Within DFT-PBEsol, Ba3WS6 in Fm-3m is found to have a volume of 28.0 Å³/atom.

NaCl-type zinc telluride was studied in PET-OMat-S (machine-learned potential), where its volume equals 24.2 Å³/atom. Experiment gives ZnTe (F-43m) a volume of 28.08 Å³/atom (diffraction).

Within WC, a sheet of Sb2S3 is found to have an electron affinity of 5.18 eV.

A sheet of Mo2SSe3 (-0.75% biaxial strain in its plane) was studied in DFT-r2SCAN, where its calculated smallest direct gap equals 1.652 eV.